Computed values

1. GeC (P6_3/mmc, no. 194), at 1.5 GPa: PBE0 calculated E_gap 1.44 eV
2. ordered Sn0.5Si0.125Ge0.375 (P3m1, no. 156), -1.5% biaxial strain in the (0001) plane: PET-MAD-S 1.6 (machine-learned potential) cell volume per atom 28.0 Å^3/atom
3. BaSrTe2O6 (Pm, no. 6), +3% biaxial strain in the (001) plane: LDA cell volume per atom 17.2 Å^3/atom
4. Ba2MnFeO6 (P4/mmm, no. 123): PBE net magnetic moment μ 0.70 μ_B/atom
5. FeSi-type RuSi, +1.5% uniaxial strain along [111]: vdW-DF-cx energy relative to the unstrained structure 3.121 meV/atom, uniaxial stress σ (positive in tension) 5.053 GPa
6. CuMnSb (I-4m2), +1% biaxial strain in the (100) plane: MACE-MPA-0 (machine-learned potential) energy relative to the unstrained structure 1.070 meV/atom, average in-plane normal stress (+ tensile, − compressive) 0.893 GPa
7. Sr2CuWO6 (Fm-3m, no. 225): PET-OMat-S (machine-learned potential) cell volume per atom 12.8 Å^3/atom; vs measured: Sr2CuWO6 (I4/m): volume = 12.32 Å³/atom (diffraction)
8. ZrSnSe4 (Cmmm), at 3 GPa: PET-OMAD-S (machine-learned potential) cell volume per atom 25.3 Å^3/atom
9. GaSb3N4 (P-43m, no. 215): AM05 N(E) within ~0.2 eV of E_F 0.459 states/eV per atom
10. Ta3Al3C5 (P6_3/mmc, no. 194): PBEsol heat of formation -0.31 eV/atom
11. Hg3Cd3SeTe5 (P3m1, no. 156): PET-OMat-S (machine-learned potential) K_0 34 GPa
12. Sr2AlSbO6 (Fm-3m, no. 225), at 20 GPa: PBE+D4 (remark: doubtful) hole effective mass (harmonic mean over directions) 0.882 mₑ
13. Ga4Al4N7P (Cm, no. 8): MACE-MPA-0+D3(BJ) (machine-learned potential) cell volume per atom 12.0 Å^3/atom
14. LiInO2 (P4/nmm, no. 129), +1.5% biaxial strain in the (001) plane: PBE+D3(BJ) a-axis lattice constant 3.374 angstrom, unit-cell edge length c 8.285 angstrom, mass per unit volume 5.415 g/cm^3, mean nearest-neighbour (NN) spacing 1.986 angstrom, shortest In–X distance (X in the first shell) 1.973 angstrom, d_max from In to its first coordination shell 2.415 angstrom
15. rock-salt SrTe (Fm-3m, no. 225): r2SCAN calculated E_gap 2.15 eV; vs measured: smallest direct gap = 3.6 eV (optical spectroscopy)
16. GeSe, atomically thin sheet, +1% biaxial strain in its plane: PBEsol (remark: without LO-TO splitting) ω_max(Γ) 241 1/cm
17. K2CuBiBr6 (Fm-3m, no. 225), at 1 GPa: PBE (remark: without LO-TO splitting) ω_max(Γ) 182 1/cm
18. Mg2Zn4SSe5 (P3m1, no. 156), +1.6% biaxial strain in the (0001) plane: MACE-MPA-0+D3(BJ) (machine-learned potential) energy relative to the unstrained structure 4.062 meV/atom, average in-plane normal stress (+ tensile, − compressive) 1.700 GPa
19. Sr4Sb2O (I4/mmm, no. 139), on the lattice of Sr4As2O: PBE (remark: without LO-TO splitting) ω_max(Γ) 338 1/cm
20. Sr2ZrNbO6 (I4/m, no. 87): PBE N(E) within ~0.2 eV of E_F 0.245 states/eV per atom, energy per atom referenced to the P4/mmm structure -16.61 meV/atom
21. GaSe (P6_3/mmc, no. 194), on the lattice of GaS: HSE06 calculated minimum vertical band gap 2.537 eV; vs measured: unstrained GaSe (P63/mmc): smallest direct gap = 1.97 eV (powder, diffuse reflectance)
22. NaCl-type GdBi, -1.6% biaxial strain in the (111) plane: PBEsol (remark: doubtful: the average over energy may be far from the value at the Fermi level itself, and can even change the other way) N(E) within ~0.2 eV of E_F 0.183 states/eV per atom, mean carrier speed at the Fermi energy 4.540 10⁵ m/s, degree of spin polarisation around E_F -2.49 %
23. In5AlP6 (Cm, no. 8), +3% uniaxial strain along [001]: r2SCAN hole effective mass (harmonic mean over directions) 0.207 mₑ, energy relative to the unstrained structure 4.638 meV/atom, uniaxial stress σ (positive in tension) 2.085 GPa
24. κ-Hf9Re4Co: PBE a-axis lattice constant 8.563 angstrom, unit-cell edge length c 8.466 angstrom
25. germanane (GeH) (P-3m1, no. 164): rev-vdW-DF2 Voigt–Reuss–Hill shear modulus 16.62 GPa, VRH Young's modulus 39.53 GPa, elastic stiffness coefficient c11 95.34 GPa, elastic stiffness coefficient c12 23.21 GPa, elastic stiffness coefficient c13 5.64 GPa
26. ordered ZnS0.5Se0.5 (R-3m, no. 166), on the lattice of Sn2SSe: PBE (remark: doubtful) N(E) within ~0.2 eV of E_F 0.335 states/eV per atom
27. Hf3Ti3N4O6 (Cm, no. 8), -1.2% biaxial strain in the (001) plane: PBEsol cell volume per atom 12.3 Å^3/atom
28. MnCoPtNi (Pmmm), +4.5% biaxial strain in the (001) plane: vdW-DF2 calculated E_gap 0.00 eV
29. Ba2SrTi3O9 (Cm), +1% biaxial strain in the (001) plane: r2SCAN calculated E_gap 2.64 eV
30. P2Se5 (Fdd2, no. 43), +1.2% biaxial strain in the (100) plane: HSE06 calculated E_gap 1.27 eV
31. Rb6InAlO6 (Cm): SevenNet-l3i5 (machine-learned potential) K_0 32 GPa
32. Ni5CuAl6 (Cmmm, no. 65), +1.2% shear strain between [001] and [100]: r2SCAN N(E) within ~0.4 eV of E_F 0.333 states/eV per atom